Calculated properties

According to vdW-DF2, ReWS$_{3}$Te in P3m1 has a density of states N(E) averaged over approximately E$_{F}$ ± 0.2 eV of 0.440 states/eV per atom and a largest single-site spin moment (m$_{max}$) of 0.000 μ_B.
According to PBE, Sn$_{4}$Cu$_{3}$Au in P2/m has a density of states N(E) averaged over approximately E$_{F}$ ± 0.2 eV of 0.348 states/eV per atom.
At the PBEsol level, NiNbSi in F$\bar{4}$3m (lattice fixed to that of MoNiSi) shows a density of states N(E) averaged over approximately E$_{F}$ ± 0.2 eV of 0.851 states/eV per atom, a ⟨v$_{F}$⟩ of 3.380 10⁵ m/s and a largest single-site spin moment (m$_{max}$) of 0.000 μ_B.
At the PBE level, Sn$_{2}$FeMgH$_{6}$ in Amm2 shows a density of states N(E) averaged over approximately E$_{F}$ ± 0.2 eV of 0.251 states/eV per atom, a spin polarisation near the Fermi level of -32.53 % and a largest single-site spin moment (m$_{max}$) of 1.619 μ_B.
According to LDA, Ba$_{2}$AsSbS$_{6}$ in Fm$\bar{3}$m has a density of states N(E) averaged over approximately E$_{F}$ ± 0.2 eV of 0.450 states/eV per atom.
At the PBEsol level, SnHg$_{2}$NiLi$_{4}$ in R3m (under uniaxial strain of +0.8% in the [0001] direction) shows a density of states N(E) averaged over approximately E$_{F}$ ± 0.2 eV of 0.338 states/eV per atom, a total energy per atom referenced to zero strain of 0.266 meV atom⁻¹ and a uniaxial tensile stress (negative in compression) of 0.715 GPa.
At the PBEsol level, Ni$_{2}$OSe in R$\bar{3}$m shows a density of states N(E) averaged over approximately E$_{F}$ ± 0.2 eV of 0.757 states/eV per atom and a ⟨v$_{F}$⟩ of 3.153 10⁵ m/s.
At the r2SCAN level, Ta2WMoC4 in Amm2 (+3% biaxial strain in the (010) plane, other dimensions held) shows a density of states N(E) averaged over approximately E$_{F}$ ± 0.2 eV of 0.610 states/eV per atom and an avg. in-plane stress (+ = tension) of 20.78 GPa.
According to PBE, RuTiBa$_{2}$O$_{6}$ in Pmm2 (sheared by +2.25% between the [010] and [100] axes) has a density of states N(E) averaged over approximately E$_{F}$ ± 0.2 eV of 0.400 states/eV per atom and a largest single-site spin moment (m$_{max}$) of 0.000 μ_B.
At the r2SCAN level, HfTa2W2C5 in Imm2 (+2.4% uniaxial strain along [010]) shows a density of states N(E) averaged over approximately E$_{F}$ ± 0.2 eV of 0.395 states/eV per atom, a total energy per atom referenced to zero strain of 10.61 meV atom⁻¹ and a uniaxial tensile stress (negative in compression) of 12.84 GPa.
At the PBEsol level, Ga3AlN2Sb2 in Cm shows a density of states N(E) averaged over approximately E$_{F}$ ± 0.2 eV of 0.196 states/eV per atom.
According to PBE, Mo$_{5}$W in P4/mmm (under uniaxial strain of -2.4% in the [001] direction) has a density of states N(E) averaged over approximately E$_{F}$ ± 0.2 eV of 0.571 states/eV per atom.
According to r2SCAN+rVV10, Al$_{2}$Ni$_{3}$Ti$_{3}$ in Pm (under biaxial strain of +2% in the (001) plane, other dimensions fixed) has a density of states N(E) averaged over approximately E$_{F}$ ± 0.2 eV of 0.868 states/eV per atom.
According to PBEsol, CrZrN$_{2}$ in P$\bar{3}$m1 (remark: not the ground state) has a density of states N(E) averaged over approximately E$_{F}$ ± 0.2 eV of 0.367 states/eV per atom, a ⟨v$_{F}$⟩ of 2.977 10⁵ m/s, a spin polarisation near the Fermi level of 46.06 % and a largest single-site spin moment (m$_{max}$) of 2.249 μ_B.
According to revPBE, NiCoPd$_{2}$Ge$_{2}$Si$_{2}$ in Pm has a density of states N(E) averaged over approximately E$_{F}$ ± 0.2 eV of 0.292 states/eV per atom.
According to MS2, Al$_{6}$Cu$_{2}$Co in I4/mmm (at 3 gigapascals) has a density of states N(E) averaged over approximately E$_{F}$ ± 0.2 eV of 0.409 states/eV per atom.
At the revPBE level, CdCa$_{2}$Ge in Fmmm shows a density of states N(E) averaged over approximately E$_{F}$ ± 0.2 eV of 0.339 states/eV per atom.
At the LDA level, Cd$_{3}$Y in Fm$\bar{3}$m (at 3 gigapascals) shows a density of states N(E) averaged over approximately E$_{F}$ ± 0.2 eV of 0.299 states/eV per atom and a ⟨v$_{F}$⟩ of 8.703 10⁵ m/s.
According to PBE+D3(BJ), VTeSe in P3m1 has a density of states N(E) averaged over approximately E$_{F}$ ± 0.2 eV of 0.583 states/eV per atom, a ⟨v$_{F}$⟩ of 3.116 10⁵ m/s, a spin polarisation near the Fermi level of 2.49 % and a largest single-site spin moment (m$_{max}$) of 0.780 μ_B.
According to vdW-DF-cx, Sn$_{8}$CuAu in C222 (under uniaxial strain of -1.6% in the [010] direction) (remark: doubtful) has a density of states N(E) averaged over approximately E$_{F}$ ± 0.2 eV of 0.462 states/eV per atom.
At the PBEsol level, BiTl in Pm$\bar{3}$m (at 0.5 gigapascals) shows a density of states N(E) averaged over approximately E$_{F}$ ± 0.2 eV of 0.550 states/eV per atom and a ⟨v$_{F}$⟩ of 11.63 10⁵ m/s.
At the optB88-vdW level, rock-salt InP in Fm-3m shows a density of states N(E) averaged over approximately E$_{F}$ ± 0.2 eV of 0.581 states/eV per atom, a ⟨v$_{F}$⟩ of 6.954 10⁵ m/s, a G$_{Hill}$ of 36.16 GPa, a Young's modulus (Voigt–Reuss–Hill average) of 92.65 GPa, an elastic stiffness coefficient c$_{11}$ of 143.8 GPa and an elastic stiffness coefficient c$_{12}$ of 33.90 GPa. In experiments on InP (F-43m), the shear modulus is 34.3 GPa (isotropic average of measured elastic constants) and the Young's modulus is 89 GPa.
According to PBE, PbYPS in P4/mmm has a density of states N(E) averaged over approximately E$_{F}$ ± 0.2 eV of 0.054 states/eV per atom, a G$_{Hill}$ of 41.33 GPa, a Young's modulus (Voigt–Reuss–Hill average) of 103.5 GPa, an elastic stiffness coefficient c$_{11}$ of 130.3 GPa, an elastic stiffness coefficient c$_{12}$ of 63.94 GPa and an elastic stiffness coefficient c$_{13}$ of 21.02 GPa.
At the rVV10 level, MoTiS$_{2}$Se$_{2}$ in P3m1 (+1.5% isotropic strain within the (0001) plane) (remark: doubtful) shows a density of states N(E) averaged over approximately E$_{F}$ ± 0.2 eV of 0.221 states/eV per atom.